Simulation summary

## InAl3N4 [P3m1], (11-20) surface, 6.4 Å film
PBE results
remark: doubtful: it includes the strain energy of another functional's geometry
surface energy: 1.6 J m⁻²

## TaP2 (100) surface [C2/m], 15.4 Å film
PBE results
work function: 3.8 eV

## ordered GaSe0.5S0.5 [P3m1], neutral Se vacancy (site 1 of 4), 48-atom cell, from the pure elements
SevenNet-0+D3(BJ) (machine-learned potential) results
ΔE_f: 2.0 eV

## CoNiGe2 (010) surface [Pmn21], 10.7 Å film
PBE results
work function: 4.6 eV

## CdInAlO4 (11-20) surface [R3m], 5.0 Å film
PBE results
surface energy: 0.9 J m⁻²

## Be2Cd4ZnHgSe8 [Cm]
PBE results
ρ: 5.524 g/cm^3
average nearest-neighbor distance: 2.443 angstrom
lattice parameter a: 13.75 angstrom
lattice parameter b: 8.275 angstrom
c lattice constant: 9.965 angstrom
cell angle beta (conventional cell): 133.6 °

## Ge2Si9C [P3m1], neutral Si vacancy (site 8 of 9), 48-atom cell, from the pure elements
r2SCAN results
remark: doubtful: it includes the strain energy of another functional's geometry
ΔE_f: 1.8 eV

## NbNi3 [Pmmn], (100) surface, 6.3 Å film
PBEsol results
average DOS within approximately ±0.2 eV of the Fermi level: 0.491 states/eV per atom

## MoP (10-10) surface [P63/mmc], 11.1 Å film
PBE results
average DOS within approximately ±0.2 eV of the Fermi level: 0.515 states/eV per atom

## TiSnTe4 [P3m1], Al on the Sn site, 1 in 4
SevenNet-l3i5 (machine-learned potential) results
remark: doubtful: it includes the strain energy of another functional's geometry
substitution energy E_sub: -0.8 eV

## ordered W0.5Mo0.5Se2 [Pmma], two-dimensional (2D) nanosheet, 3 layers
HSEsol results
calculated VBM–CBM gap: 1.5 eV
experiment: W0.5Mo0.5Se2 (monolayer, P63/mmc): optical gap = 1.65 eV (monolayer, 12 K, photoluminescence)

## ordered Ge0.75Sn0.25 (11-20) surface [P3m1], 8.3 Å film, hydrogen-capped
r2SCAN results
VBM depth below vacuum: 4.8 eV

## Sc2Se2Te [R3m], two-dimensional (2D) nanosheet, 3 layers
rev-vdW-DF2 results
average nearest-neighbor distance: 2.739 angstrom
thickness excluding van der Waals radii: 25.69 angstrom
average interlayer spacing: 9.614 angstrom

## ordered In0.25Ga0.75N [Pm-3m]
r2SCAN+D4 results
remark: doubtful
average DOS within approximately ±0.4 eV of the Fermi level: 0.040 states/eV per atom

## α-Hf
PBE results
average DOS within approximately ±0.2 eV of the Fermi level: 0.773 states/eV per atom
average v_F: 4.033 10⁵ m/s

## Mn2P (10-10) surface [P-62m], 10.4 Å film
PBEsol results
average DOS within approximately ±0.2 eV of the Fermi level: 0.883 states/eV per atom
near-E_F spin polarization: 12.91 %
max. atomic spin moment m_s: 2.497 μ_B